Simulation summary

K₂NaCrH₆ (potassium sodium chromium hydride) in Fm-3m, cubic, neutral Crᵢ, 30-atom cell, from the pure elements / PBEsol (remark: doubtful: the cell, or its vacuum, may be too small for this result) / defect formation enthalpy ΔHf 3.76 eV
Mg₃Hf₂TaN₆ (magnesium hafnium tantalum nitride) in C2/m, monoclinic, neutral V_Hf, 36-atom cell, from the pure elements / r2SCAN / defect formation enthalpy ΔHf 5.45 eV
MgZr₂Pt intermetallic in P4mm, tetragonal, (110) facet, 7.0 Å film / mBEEF / E_vac − EF 3.88 eV
InAlPSb in P3m1, trigonal, neutral Sb_In, 36-atom cell / LDA / density of states within about 0.4 eV of the Fermi energy 0.153 states/eV per atom
La₄Co₂SiGe₃ in Cm, monoclinic / r2SCAN / formation energy from the elements -0.68 eV atom⁻¹
NaZn₂AlSeS₃ in Cm, monoclinic / HSE06 / electron effective mass m* 0.22 m₀
Pt₂Ni₃ intermetallic in I4/mmm, tetragonal, (110) facet, 3.8 Å film / r2SCAN / average nearest-neighbour interatomic distance 2.398 Å / film thickness (nucleus to nucleus) 1.911 Å / minimum distance between any two atoms 2.332 Å
MnFe₂CoNi₂ intermetallic in P4/mmm, tetragonal, (110) facet, 6.9 Å film / r2SCAN / spin polarization near the Fermi level -59.40 % / maximum site-projected spin moment 4.063 μ_B
ZnO₂ (zinc oxide) in Pa-3, cubic / r2SCAN / computed energy band gap 2.82 eV; vs experiment: ZnO2 (Pa-3): band gap 4.6 eV (nanostructure, optical absorption)
K2Sn2S5 in C2/c, neutral S vacancy (site 3 of 3), 36-atom cell, from the pure elements / PET-MAD-S 1.6 (machine-learned potential) / defect formation enthalpy ΔHf 1.34 eV
MgPb₂SSe₂ in Imm2, orthorhombic / PBEsol / electron effective mass m* 0.20 m₀
Cr3Si-type Nb₃Rh / PBEsol / mean atomic volume 16.6 Å3/atom; vs experiment: volume 16.73 Å³/atom (diffraction)
Cd₄S₃Te (010) in Cm, monoclinic, 10.6 Å film / PBEsol / computed energy band gap 1.49 eV
In₂Te (indium telluride) in Cmcm, orthorhombic, (010) facet, 6.5 Å film / PET-MAD-S 1.6 (machine-learned potential) / surface energy per unit area 0.32 J/m^2
CeTiGe (cerium titanium germanide) in I4/mmm, tetragonal / r2SCAN (remark: doubtful: it includes the strain energy of another functional's geometry) / formation energy from the elements -0.65 eV atom⁻¹
Cs₅H₄Br (100) in C2/m, monoclinic, 13.2 Å film / r2SCAN / electron affinity χ 0.34 eV
Mg₂Cd₃SeTe₄ (11-20) in R3m, rhombohedral, 6.8 Å film / r2SCAN / ionization potential (IP) 5.73 eV
Nb₄CrN₅ (niobium chromium nitride) in I4/m, tetragonal / HSE12s / maximum site-projected spin moment 2.643 μ_B
CaMg₃Al₈ intermetallic in P3m1, trigonal, Ge_Al (site 4 of 4), 1 in 24 / PBEsol / density of states within about 0.4 eV of the Fermi energy 0.429 states/eV per atom
Pb₄CdSTe₄ (11-20) in R-3m, rhombohedral, 6.6 Å film / r2SCAN / ionization potential (IP) 4.72 eV
Mg₂Y₃ intermetallic in P4/mmm, tetragonal, (101) facet, 10.9 Å film / HSE06 / density of states within about 0.2 eV of the Fermi energy 0.989 states/eV per atom
MgCd₃Se₄ (magnesium cadmium selenide) in P-43m, cubic, As_Se, 1 in 16 / r2SCAN / length of lattice vector a 6.086 Å / mean dopant–neighbour distance over the 4 closest atoms 2.587 Å / per-atom volume change ΔV/V0 0.005 %
LiRuO₃ (lithium ruthenium oxide) in Pnma, orthorhombic, (001) facet, 5.0 Å film / HSE06 / density of states within about 0.2 eV of the Fermi energy 0.298 states/eV per atom
Ti2Co3Al3 in P4mm / PBEsol / density of states within about 0.4 eV of the Fermi energy 0.635 states/eV per atom
Fe₂NiTe₂ (iron nickel telluride) in Ibam, orthorhombic / HSE06+D3(BJ) / net spin moment 1.56 μ_B/atom
BaO (barium oxide) in P4₂/mnm, tetragonal / HSE06 / computed maximum gap around the Fermi energy 2.865 eV / computed occupied-unoccupied gap 2.865 eV; vs experiment: BaO (rocksalt, Fm-3m): band gap 4.0 eV
Ga₆P₅As in P31m, trigonal, Ge_P (site 1 of 2), 1 in 15 / r2SCAN / length of lattice vector a 6.711 Å / unit-cell edge length c 6.392 Å / mean dopant–neighbour distance over the 4 closest atoms 2.400 Å / per-atom volume change ΔV/V0 0.681 %
Ba₃Er₂O₅Cl₂ in I4/mmm, tetragonal, neutral V_O (6-fold site), 24-atom cell, from the pure elements / r2SCAN (remark: doubtful: the cell isn't fully relaxed) / defect formation enthalpy ΔHf 7.75 eV
YTaN₂ (yttrium tantalum nitride) in P6₃/mmc, hexagonal, Gd_Y, 1 in 8 / r2SCAN / density of states within about 0.4 eV of the Fermi energy 0.039 states/eV per atom / spin polarization near the Fermi level 7.00 % / net spin magnetic moment per cell 7.022 μ_B / maximum site-projected spin moment 6.906 μ_B
Ru₃Rh₃Co₂ intermetallic in R-3m, rhombohedral / PBEsol / mean atomic volume 12.8 Å3/atom
HgZn3STe3 in P3m1, neutral Hg-on-Zn antisite (next to 3 S and 1 Te), 32-atom cell, from the pure elements / MACE-MPA-0 (machine-learned potential) / defect formation enthalpy ΔHf 0.60 eV
Pb₇SSe₂Te₄ in P1, triclinic, neutral S_Pb (site 1 of 7), 28-atom cell, from the pure elements / HSE06 (remark: doubtful: it includes the strain energy of another functional's geometry) / defect formation enthalpy ΔHf 2.17 eV